Simulation summary

BaSrO4 (C2/m) was studied in DFT-r2SCAN (remark: doubtful: it includes the strain energy of another functional's geometry), where its ΔEf equals -2.10 eV atom⁻¹. Ca2Pd2GaSn3 (Cm) was studied in DFT (LDA) (remark: doubtful: it includes the strain energy of another functional's geometry), where its ΔEf equals -0.73 eV atom⁻¹. Within DFT-r2SCAN, Nb3Au (Pm-3n) is found to have a cell length a of 5.217 Å, a crystal density of 11.12 g/cc and a mean NN distance of 2.686 Å. Experiment gives Nb3Au (Pm-3n) a = 5.2 Å (experimental value quoted from earlier compilations). CdBiSeS (R3m) was studied in DFT-r2SCAN, where its density of states within about 0.2 eV of the Fermi energy equals 0.546 states/eV per atom. Within rev-vdW-DF2, MnTe2 (Cmce) (-1.6% (001) biaxial strain) is found to have a strain energy per atom of 2.259 meV per atom and a mean in-plane stress (negative in compression) of -0.856 GPa. Within BEEF-vdW, MoZrNbN2 (R3m) (in the HfZrNbN2 lattice) is found to have a density of states within about 0.2 eV of the Fermi energy of 0.475 states/eV per atom. Ta5W (P-3m1) was studied in RPA@r2SCAN, where its ΔEf equals -0.01 eV atom⁻¹. Sr4Ni3P (Pmm2) was studied in DFT-HSE06, where its ΔEf equals -0.31 eV atom⁻¹. Within PET-OMAD-S+D3(BJ) (machine-learned potential), YTa7O19 (P-6c2) is found to have a volume of 12.1 Å3/atom. Within r2SCAN+rVV10, Ta4AuC2As (P-6m2) (remark: doubtful: the average over energy may be far from the value at the Fermi level itself, and can even change the other way) is found to have a density of states within about 0.2 eV of the Fermi energy of 0.321 states/eV per atom. Within SevenNet-0 (machine-learned potential), Ca5Au4Mg (P4/mmm) (+1.2% uniaxial strain along [001]) is found to have a volume of 25.8 Å3/atom. CS2 (P-3m1) was studied in mTASK, where its density of states within about 0.2 eV of the Fermi energy equals 0.321 states/eV per atom and its mean carrier speed at the Fermi energy equals 8.228 10⁵ m/s.